Simulation summary

formula & space group & case & theory & remark & result & expt. \\
\hline
Al$_9$C$_2$Rb$_2$ScSe$_{12}$(112) surface & P$\bar{4}$m2 & - & r2SCAN & - & surface energy 0.68 J/m² & - \\
lanthanum orthotellurate & P2$_1$ & - & r2SCAN & - & energy of formation -2.71 eV per atom & - \\
Bi$_7$IrO$_{32}$P$_8$ & P1 & - & r2SCAN+rVV10 & - & bulk modulus 108 GPa & - \\
Ba$_2$LiTe$_3$Tl & Cmce & - & r2SCAN+rVV10 & - & density 5.59 g/cm³; energy above competing phases 65 meV/atom; cohesive energy 3.73 eV/atom & - \\
Ag$_3$F$_6$Tl & P2$_1$/c & - & r2SCAN+rVV10 & - & net moment 0.00 μB per atom & - \\
nickel tellurite & Pnma & - & r2SCAN+U & - & shear modulus 66 GPa; Young's modulus 166 GPa & - \\
half-Heusler RuTeZr & - & - & r2SCAN+rVV10 & - & shear modulus 68 GPa; Young's modulus 179 GPa & - \\
Mg$_{17}$Y$_9$ & Cmmm & H in an interstitial position & r2SCAN & in a cell of 26 atoms & binding energy of one added H atom 1.23 eV; volume that one added H atom takes up 1.4 Å³ & - \\
orthorhombic zinc germanium nitride & Pna2$_1$ & - & r2SCAN+rVV10 & - & net moment 0.00 μB per atom & - \\
CuNdO$_3$ & Pnma & - & r2SCAN & - & energy of formation -2.19 eV per atom & - \\
Na3Li12MgV15SiO48 & P1 & no spin & r2SCAN & - & calculated band gap 2.94 eV & - \\
Sr3Ga3TaSi2O14 & P321 & - & HSE06 & - & net moment 0.00 μB per atom & - \\
Ag3InSb2S6 & R3 & (10-11) surface & r2SCAN+rVV10 & - & surface energy 0.42 J/m² & - \\
InIrLu & P$\bar{6}$2m & - & a learned potential, on a structure that the potential relaxed and DFT didn't & - & volume by a learned potential, on a structure that it relaxed and DFT didn't 20.11 Å³ per atom; formation energy by a learned potential, on a structure that it relaxed and DFT didn't -0.748 eV per atom; energy above rivals by a learned potential, on a structure that it relaxed and DFT didn't 5 meV per atom & - \\
Co$_5$Ni & P$\bar{6}$2m & Cu at infinite dilution & r2SCAN & - & heat of solution of Cu 0.34 eV; heat of solution of Cu at saturation 0.34 eV; change of volume by one atom of Cu 1.1 Å³; excess of the heat at saturation over that from the element 0.00 eV & - \\
orthorhombic perovskite yttrium indium oxide & - & - & r2SCAN & - & volume 12.9 Å³ per atom & YInO3 (P63cm): volume = 13.86 Å³/atom (diffraction) \\
B$_3$Hf$_2$In & P$\bar{3}$m1 & - & r2SCAN & - & density 10.72 g/cm³; energy above competing phases 53 meV/atom; cohesive energy 6.46 eV/atom; states at Fermi level 0.32 per eV per atom & - \\
Co$_3$GeSc$_2$ & P6$_3$/mmc & - & r2SCAN & - & energy of formation -0.47 eV per atom & - \\
NaZnIn2(PO4)3 & C2/c & - & r2SCAN & - & volume 12.1 Å³ per atom & - \\
Ir2B & P63/mmc & - & r2SCAN & - & calculated band gap 0.00 eV & - \\
cadmium uranate & P2$_1$/c & - & r2SCANh & - & calculated least direct gap 3.15 eV; density 7.89 g/cm³ & - \\
Gd25Rh53 & R3 & neutral Rh vacancy & r2SCAN & - & change of the net moment by a vacancy 0.85 μB & - \\
Al$_3$Ge$_4$Ru$_8$Si$_3$ & P4mm & - & r2SCAN & - & density 8.48 g/cm³; cohesive energy 5.60 eV/atom; states at Fermi level 0.196 per eV per atom & - \\
TaRu4Al3 & P4/mmm & - & r2SCAN & - & shear modulus 126 GPa; Young's modulus 320 GPa & - \\